| Crystal | Space group | System | Method | Remark | Mean atomic volume [Å³/atom] | observed |
|---|---|---|---|---|---|---|
| ilmenite-type ZnMnO3 | - | - | SevenNet-0 (machine-learned potential) | - | 10 | - |
| MgLa2InN | P4/mmm, no. 123 | - | HSE | - | 24 | - |
| CoPt3O6 | Cmmm | at 4 GPa | r2SCANh | not the ground state | 11 | - |
| PdAgCu | P3m1 | - | EAM (force field) | - | 15 | - |
| In2GaSb3 | Cmc21 | - | r²SCAN | - | 33 | - |
| rutile VO2 | P42/mnm | at 5 GPa | GGA-PBEsol | - | 9 | VO2 (P42/mnm) at ambient pressure: volume = 9.77 Å³/atom (diffraction) |
| La5LuIn2N2 | I4/mmm | - | r2SCAN+SOC | - | 26 | - |
| Zr4AlC2As | P-6m2, no. 187 | - | HSE | - | 17 | - |
| In2WO6 | P-31m, no. 162 | - | GGA-PBEsol | - | 12 | - |
| elpasolite (NaK2AlF6) | - | - | GGA-PBEsol | - | 13 | volume = 13.36 Å³/atom (diffraction) |
| Ni3S | Cmcm | +3% biaxial strain in the (001) plane | r²SCAN | - | 12 | - |
| BaSrCu2Zn2 | P-3m1 | - | r2SCAN+SOC | - | 25 | - |
| AlTaO4 | I41md | - | GGA-PBEsol | - | 10 | AlTaO4 (C2/m): volume = 11.73 Å³/atom (diffraction) |
| V5Si | Cmmm, no. 65 | 4.5 GPa | PET-OMAD-S (machine-learned potential) | - | 12 | - |
| InFeF6 | P-1 | -1% uniaxial strain along [11-20] | GGA-PBEsol | - | 14 | - |
| MgTiN2 | R-3m, no. 166 | - | HSE | - | 10 | - |